Computed values

| Formula | Symmetry | observed | Functional | Enthalpy of formation [eV atom⁻¹] |
|---|---|---|---|---|
| U$_3$Pt$_4$ | R$\bar{3}$ | - | r2SCAN | -0.88 |
| MnTa$_3$Te$_8$ | R3m | - | r²SCAN+rVV10 | -0.38 |
| La3MgRh | C2/m | - | r2SCAN | -0.38 |
| GaAlV2O6 | R3 | - | r²SCAN+U | -2.61 |
| C$_{18}$H$_{14}$F$_2$N$_2$Si | P$\bar{1}$ | - | r²SCAN+rVV10 | -0.18 |
| ZrPtP | P$\bar{6}$m2 | - | r2SCAN | -1.22 |
| Ca$_2$Co$_2$As$_2$N | C2/m | - | r2SCAN | -0.77 |
| PdGa$_4$Al | I4/mcm | - | r2SCAN | -0.26 |
| MgHf$_2$Cu$_6$ | P6/mmm | - | r2SCAN | -0.06 |
| La$_3$NbO$_4$S$_3$ | Pna2$_1$ | - | r2SCAN | -3.02 |
| TaPtGe | Pnma | - | r2SCAN | -0.44 |
| Tl$_3$MnSc$_3$S$_8$ | R$\bar{3}$m | - | r2SCAN | -1.39 |
| Y$_6$NiZn$_5$ | Cmmm | - | r2SCAN | -0.37 |
| PtCu3 | I4/mmm | PtCu3 (Pm-3m): formation enthalpy = -43.19 kJ/mol (powder, direct synthesis calorimetry) | r2SCAN | -0.14 |
| Pd$_8$Bi$_2$Te | C2/m | - | r2SCAN | -0.24 |
| Rb$_3$Tl$_3$SnO$_8$ | R$\bar{3}$m | - | r2SCAN | -1.28 |
| RbK2GeSe3 | C2/m | - | r²SCAN+rVV10 | -1.16 |
| SrCuSn$_6$ | P4/mmm | - | r2SCAN | -0.07 |
| BaSrSn$_4$ | F$\bar{4}$3m | - | r2SCAN | -0.52 |
| CrTi4S8 | R-3m | - | r2SCAN | -1.44 |
| Sc$_3$Mn$_2$RuGe$_3$ | Amm2 | - | r2SCAN | -0.74 |
| Cs2Tl2MgBr6 | C2/m | - | r²SCAN+rVV10 | -1.50 |
| Y2Ir12P7 | P-3 | - | r2SCAN | -0.74 |
| Zr$_6$NiP$_2$ | P$\bar{6}$2m | - | r2SCAN | -0.88 |